Within PBEsol, GaAl₂Fe₃ (P3̄m1) is found to have an elastic stiffness coefficient c44 of 88.06 GPa, a Poisson's ratio (Voigt–Reuss–Hill average) of 0.273, a polycrystalline longitudinal sound velocity of 6.859 km/s, a transverse sound velocity vt of the polycrystalline aggregate of 3.831 km/s and an elastic Debye temperature θD of 562.0 K.

Within GAM, C₆Cl₂N₂S₄ (P2₁/c) (at 4 GPa) (remark: doubtful) is found to have a directional harmonic mean hole mass ⟨1/mh*⟩⁻¹ of 1.669 m₀.

Within LDA, dicopper oxide (Fm3̄m) is found to have a volume per atom of 10.6 Å³ per atom. Experiment gives Cu2O (Pn-3m) a volume of 12.96 Å³/atom (diffraction).

Co₃FeGe (Cmcm) (at 4 GPa) was studied in HSE06, where its DOS near EF (about ±0.2 eV) equals 0.150 states/eV per atom, its spin polarization around the Fermi energy equals 46.16 % and its largest single-site spin moment (m_max) equals 3.244 Bohr magnetons.

BiLaCa₂O₆ (R3̄) was studied in TM (remark: doubtful), where its directional harmonic mean hole mass ⟨1/mh*⟩⁻¹ equals 3.173 m₀.

Ni₅Co₇ (Pmm2) (+3% uniaxial strain along [001]) was studied in rev-vdW-DF2, where its net magnetic moment μ equals 1.18 μB per atom.

aluminium monotelluride (Fm3̄m) (on the lattice of InTe) was studied in HSE06, where its computed band gap Eg equals 0.00 eV.

Zr₃Si₃N₈ (R3) was studied in HSE06, where its computed min. direct gap equals 3.610 eV.

RhHfP (Pnma) was studied in OFR2, where its DOS near EF (about ±0.4 eV) equals 0.215 states/eV per atom.

Al₄AgCoRu₃ (Fmm2) was studied in PBEsol, where its spin polarization around the Fermi energy equals -30.19 % and its largest single-site spin moment (m_max) equals 1.554 Bohr magnetons.

La₈Sb₂Te₄SeS (C2/m) was studied in PBEsol, where its E_f equals -1.65 eV atom⁻¹.

carbon disulphide (P4₂/mnm) was studied in HSE06+D3, where its crystal density equals 1.359 g cm⁻³, its mean nearest-neighbour (NN) spacing equals 1.541 angstrom, its a equals 5.443 angstrom, its c equals 6.281 angstrom and its avg. 1NN shell distance (S site) equals 1.541 angstrom. Experiment gives CS2 (phase not stated) a density of 1.5539 g/cm³ (157.5 K).